Calculated properties

According to LDA, Pb₂Fe₂OS₂F₂ (I4/mmm) (under an applied pressure of 2 GPa) has a magnetic moment of 0.88 μB per atom. According to MACE-MPA-0 (machine-learned potential), NaCuHgSnS₄ (I4̄) (remark: without LO-TO splitting) has a highest zone-center phonon of 298 cm⁻¹. According to PBEsol, HgZn₃S₄ (Amm2) (remark: without LO-TO splitting) has a highest zone-center phonon of 331 cm⁻¹. At the PET-OMat-S (machine-learned potential) level, Pt₉MgAl₂ (P3̄m1) shows an elastic constant C44 of 57.14 GPa, a Poisson's ratio (Hill average) of 0.342, a longitudinal speed of sound in a polycrystal of 4.132 km/s, a transverse speed of sound in a polycrystal of 2.023 km/s and an elastic Debye temperature of 273.2 K. According to AM05, W₅Pt (Cmmm) has a density of states within about 0.2 eV of the Fermi level of 0.875 states/eV per atom. As measured, Sb2S2Se (alloy, Pnma) has a band gap of 1.42 eV (film, optical transmission). At the PBE0-1/3 level, Sb2S2Se (R-3m) (-1.5% biaxial strain in the (0001) plane) shows a calculated band gap of 1.90 eV. According to PBEsol, Zr2NbAu (P4/mmm) has a lowest optical phonon at the zone centre (negative if imaginary) of 103.6 cm⁻¹, a resistivity from phonons at 300 K (in the basal plane) of 30.64 μΩ cm, a resistivity from phonons at 300 K (along c) of 33.73 μΩ cm, an electron-phonon coupling constant λ of 0.784 and an electrons' mean free path at 300 K of 3.153 nm. At the LDA level, CaYTeSe (Cm) shows a density of states within about 0.4 eV of the Fermi level of 0.415 states/eV per atom. According to HSE06, CaTaN2 (R-3m) has a density of states within about 0.2 eV of the Fermi level of 0.255 states/eV per atom and a mean Fermi velocity of 7.156 10⁵ m/s. According to PET-OMat-S (machine-learned potential), ReCu₄In (F4̄3m) has a longitudinal speed of sound in a polycrystal of 4.393 km/s, a transverse speed of sound in a polycrystal of 2.017 km/s and an elastic Debye temperature of 283.0 K. According to optB88-vdW, Cu₃TaSe₂STe (Cm) has an energy of mixing from Cu3TaS3Te and Cu3TaSe3Te in the R3m structure of -0.040 meV/atom. At the PBEsol level, Ba3Ag2Cd2As4 (P-3m1) shows a lowest optical phonon at the zone centre (negative if imaginary) of 33.42 cm⁻¹. At the MACE-MPA-0 (machine-learned potential) level, Nb₂Ti₂GeSi (P4mm) shows a volume of 15.9 Å³ per atom. According to SevenNet-0+D3(BJ) (machine-learned potential), LiBSe₂ (I4̄2d) (under an applied pressure of 1.5 GPa) has a volume of 16.9 Å³ per atom. According to vdW-DF-cx, CoNiZn₂ (P4/mmm) has a density of states within about 0.2 eV of the Fermi level of 0.640 states/eV per atom and a mean Fermi velocity of 2.800 10⁵ m/s. At the SOGGA level, CdHgSTe (Pmm2) (remark: without LO-TO splitting) shows a highest zone-center phonon of 265 cm⁻¹. At the r²SCAN level, ScGa₄AlP₆ (P3m1) (remark: without LO-TO splitting) shows a highest zone-center phonon of 453 cm⁻¹. At the PBEsol level, LuZn₂SbSO₅ (P1) shows a transverse speed of sound in a polycrystal of 2.873 km/s and an elastic Debye temperature of 408.1 K. According to r²SCAN, Ni₃RhSi₈ (Pm3̄m) has a density of states within about 0.4 eV of the Fermi level of 0.171 states/eV per atom and a highest zone-centre vibration of the computed cell of 446.5 cm⁻¹. According to BEEF-vdW, In₃GaBi₄ (P4̄3m) has a volume of 39.9 Å³ per atom. At the PET-MAD-S 1.6 (machine-learned potential) level, Al₆AsPS₄ (C2/m) shows a shear modulus (Hill average) of 42.35 GPa, a Young's modulus (Hill average) of 109.3 GPa, a Poisson's ratio (Hill average) of 0.291, a longitudinal speed of sound in a polycrystal of 6.655 km/s, a transverse speed of sound in a polycrystal of 3.614 km/s and an elastic Debye temperature of 467.8 K. According to r²SCAN, Ba2ZrTiO6 (Fm-3m) (+0.75% uniaxial strain along [111]) has a calculated smallest direct gap of 2.777 eV. At the HSE06 level, Ag4LiI5 (R-3m) shows a volume of 28.8 Å³ per atom. At the r²SCAN level, CsCl-type PdCu ((111) biaxial strain, ε = -1.5%) (remark: without LO-TO splitting) shows a highest zone-center phonon of 231 cm⁻¹.